First-principles data

Compound	Space group	Theory	Remark	Result	lab value
YAuGe	P6_3mc	r2SCAN	-	mean atomic volume 21 Å³/atom	volume = 20.52 Å³/atom (diffraction)
ScZrIr2Ga4	Amm2	r2SCAN	metallic, and in good metals electrons carry most of the heat	ratio of bulk modulus to shear modulus 2.90; longitudinal sound velocity v_L 4.60 km s⁻¹; shear-wave speed c_s 2.24 km s⁻¹; average sound velocity 2.51 km s⁻¹; Debye temperature θ_D 293 K; theoretical minimum κ_L 0.77 W m-1 K-1	-
CsCeCu2Cl8	C2/m	HSE06	-	calculated smallest direct band-gap energy E_g,dir 2.18 eV	-
Sc3Al3C2O5	P63/mmc	HSE06	-	calculated energy band gap 1.2 eV	-
Cs2RbPaO4	P2/m	r2SCAN	-	principal EFG component V_zz at the Rb site -13.0 ×10²¹ V/m²; Rb quadrupolar asymmetry parameter η_Q 0.91; size of the Rb NMR quadrupolar coupling C_Q 41.9 MHz; highest zero-field quadrupole resonance frequency of the Rb nuclei 23.7 MHz; principal EFG component V_zz at the Pa site 55.1 ×10²¹ V/m²; Pa quadrupolar asymmetry parameter η_Q 0.24	-
Mn2FeCr3O8	R-3m	r2SCAN+U	-	electron effective mass 27.00 m_0	-
ScMnSn	P-62m	r2SCAN	-	max. atomic-sphere spin moment m_s 3.83 Bohr magnetons	-
TlWF6	P-1	r2SCAN+U	-	mean local plus induced spin moment per W atom 1 Bohr magnetons	-
Rb2CdU3S8	R3m	r2SCAN+rVV10	-	calculated smallest direct band-gap energy E_g,dir 0.37 eV; calculated electronic band gap E_g with SOC included 0.30 eV	-
CaAuBi	P6_3mc	r2SCAN+rVV10	-	calculated energy band gap 0.0 eV	-
LaAcNpN4	I4mm	r2SCAN	-	Np spin moment magnitude (with SOC) 1.09 Bohr magnetons	-
Pd8Bi2Sb	Immm	r2SCAN	-	Fermi-level DOS projected onto Pd 4d orbitals (per eV per Pd atom) 0.29; Fermi-level DOS projected onto Bi 6s orbitals (per eV per Bi atom) 0.088; Fermi-level DOS projected onto Bi 6p orbitals (per eV per Bi atom) 0.42; Fermi-level DOS projected onto Sb 5s orbitals (per eV per Sb atom) 0.10; Fermi-level DOS projected onto Sb 5p orbitals (per eV per Sb atom) 0.47	-
Rb5SbO5	C2	r2SCAN+SOC	-	VB spin splitting 1 meV; conduction-band spin splitting Δ_c 0.00 meV	-
LiEuCu2F8	I422	r2SCAN	-	mean atomic volume 12 Å³/atom	-
Zr2TiNiPd3As4	Pm	r2SCAN	-	ρλ along the worst axis 315 ×10⁻¹⁶ Ω m²	-
Mg6RhSb2	P-62m	r2SCAN	-	electronic density of states at the Fermi level N(E_F) 0.36 per eV per atom	-
MgCdSnO4	Imma	r2SCAN	-	average volume of magnesium atoms by Bader partitioning 4.8 Å^3; average volume of cadmium atoms by Bader partitioning 17.0 Å^3; average volume of tin atoms by Bader partitioning 10.2 Å^3; average volume of oxygen atoms by Bader partitioning 14.2 Å^3	-
Rb4Pa3PuS12	Im-3m	r2SCAN+rVV10	-	n-type DOS effective mass 13 m_0; N_C (300 K) 1.2e+21 cm⁻³; spacing of the two lowest conduction bands in the spin channel of the CBM 0.00 eV; m_h* 0.73 m_0; hole DOS effective mass 3.3 m_0; N_v at 300 K 1.5e+20 cm⁻³	-
YRhSi	Pnma	r2SCAN	-	bulk elastic modulus 131 GPa	-
ErZnGa	P6_3/mmc	r2SCAN	-	electronic density of states at the Fermi level N(E_F) 0.37 per eV per atom	-
GeOSe	C2	r2SCAN+rVV10	-	ratio of bulk modulus to shear modulus 1.57; longitudinal sound velocity v_L 3.00 km s⁻¹; shear-wave speed c_s 1.76 km s⁻¹; average sound velocity 1.95 km s⁻¹; Debye temperature θ_D 207 K; theoretical minimum κ_L 0.46 W m-1 K-1	-
Nb6MoRh	Pm-3	r2SCAN	-	free-carrier plasma energy without interband screening 4.01 eV; lowest plasmon energy ħω_pl 10.50 eV; LSPR quality factor −ε′/ε″ (λ = 633 nm) 0.27; solar absorptance α_s (opaque) 31 %; visible transmittance T_vis at a film thickness of 10 nm 12 %; avg. Im ε_inter for λ from 800 to 2500 nm 72	-
Cu2Mn(AsO4)2	P-1	r2SCAN+U	-	energy offset ΔE to the next same-spin valence band 0.39 eV	-
Na3GaCr2O6	C2/m	r2SCAN+U	-	average volume of sodium atoms by Bader partitioning 7.5 Å^3; average volume of gallium atoms by Bader partitioning 7.1 Å^3; average volume of chromium atoms by Bader partitioning 7.8 Å^3; average volume of oxygen atoms by Bader partitioning 12.8 Å^3	-